| Formula | Symmetry | Case | Functional | Cell volume per atom [A^3/atom] | lab value |
|---|---|---|---|---|---|
| Cu2CdSiSe2Te2 | C2 | -1% uniaxial strain along [001] | PBEsol | 24 | - |
| CeCu2Si2 | I4/mmm | - | PBEsol | 16 | volume = 16.59 Å³/atom (198 K, diffraction) |
| C2F3N | P21/c | at 1.5 GPa | r²SCAN+D4 | 13 | - |
| Li2TiCl6 | P-31m | - | HSE06+D3 | 22 | - |
| LiLa2AgO2S2 | P-4m2 | - | vdW-DF-C09 | 18 | - |
| MoReS3Se | P3m1 | at 4 GPa | rev-vdW-DF2 | 17 | - |
| RuO4 (ruthenium tetraoxide) | C2/c | - | rev-vdW-DF2 | 15 | - |
| GeSe | Pmma | - | r²SCAN+rVV10 | 29 | GeSe (Pnma): volume = 22.91 Å³/atom (diffraction) |